Calculations on tetragonal PbClI (No. 129) with rev-vdW-DF2 yield a ΔHf of -1.12 eV atom⁻¹.
Calculations on cubic rhenium ditelluride (No. 205) with DFT-HSE06 yield a theoretical energy gap of 0.00 eV.
With DFT-HSE06, we obtain for tetragonal PdFeCl4 (No. 82) (spiral order, spins rotating in 90° steps) a theoretical energy gap of 1.73 eV.
With DFT-HSE06, we obtain for hexagonal Hf6CoSe2 (No. 189) a lowest zone-centre optic mode frequency (negative when imaginary) of 89.96 cm-1.
With HSE06+D3, we obtain for rhombohedral YZnPSe (No. 166) a theoretical energy gap of 1.54 eV.
Calculations on triclinic PN2Cl5 (No. 1) with SCAN+rVV10 (remark: doubtful) yield an electron effective mass m* of 3.06 m0.
With HSEsol, we obtain for trigonal MgHg2Zn3Te6 (No. 156) (ε_biax = -2.4% in the (10-10) plane) a theoretical direct band gap of 1.033 eV.
Experimentally, VO (Fm-3m) has a volume of 8.74 Å³/atom (diffraction). Calculations on VO (F-43m) with revTPSS (remark: not the ground state) yield a V/N of 12.0 Å3/atom.